Calculated properties

DFT-r2SCAN run on Li7Sn3 (P21/m) finished: volume = 18.2 Å³ per atom [experimental value: volume = 18.36 Å³/atom (diffraction)]
DFT-HSE06 run on Tl₃CuMn₂Cl₈ (P3̄m1) finished: sizes of the largest moments within atomic spheres (Mn) = 4.28 μB
r2SCAN+rVV10 run on Ba₆Sb₂I₃Br (C2/m) finished: volume = 42.3 Å³ per atom
r2SCAN+rVV10 run on C₁₆H₁₁OCl (P1) finished: volume = 9.8 Å³ per atom [experimental value: volume = 10.22 Å³/atom (100 K, diffraction)]